Simulation summary

MACE-MPA-0 (machine-learned potential) predicts that ScLaAl2O6 [P-3m1] has a min. optical phonon freq. at Γ (imag. as negative) of 106.0 cm-1.

PET-OMat-S (machine-learned potential) gives rutile TiO2 ((001) in-plane biaxial strain of +0.5%) an atomic volume of 10.8 A^3/atom. In experiments on unstrained TiO2 (P42/mnm), the volume is 10.38 Å³/atom (diffraction).